DFT results

At the GGA-PBE level, the Ag-Ni-Sn compound Ag2NiSn (Pmmn) (remark: doubtful: it includes the strain energy of another functional's geometry) shows a ΔHf of 0.11 eV/atom.
According to r2SCAN+rVV10, the hafnium chromium carbide Hf3Cr3C4 (P3m1) (remark: doubtful: it includes the strain energy of another functional's geometry) has a ΔHf of -0.42 eV/atom.
According to GGA-PBE, the Lu-Fe-Ni-Ga compound Lu12FeNi2Ga2 (I4/mmm) has a ΔHf of -0.30 eV/atom.
At the LDA level, Mn3O4 (manganese(II,III) oxide) (F-43m) (remark: doubtful: it includes the strain energy of another functional's geometry) shows a ΔHf of -1.70 eV/atom. Experiment gives Mn3O4 (spinel) a formation enthalpy of -1388 kJ/mol.
At the r2SCAN+D4 level, Cd4Sb2Se (P-6m2) (remark: doubtful: it includes the strain energy of another functional's geometry) shows a ΔHf of -0.13 eV/atom.
According to GGA-PBEsol, ordered SrHf0.5Zr0.5O3 (P4/mbm) has a ΔHf of -3.39 eV/atom.
At the MACE-MPA-0 (machine-learned potential) level, ZrSiO4 (zirconium silicate) (Fmmm) shows a ΔHf of -3.06 eV/atom. Measurements on ZrSiO4 (I41/amd) find a formation enthalpy of -2024 kJ/mol (298 K, NIST-JANAF thermochemical tables).
According to GGA-PBE, the palladium nickel germanide PdNiGe (P63/mmc) (remark: doubtful: it includes the strain energy of another functional's geometry) has a ΔHf of -0.28 eV/atom.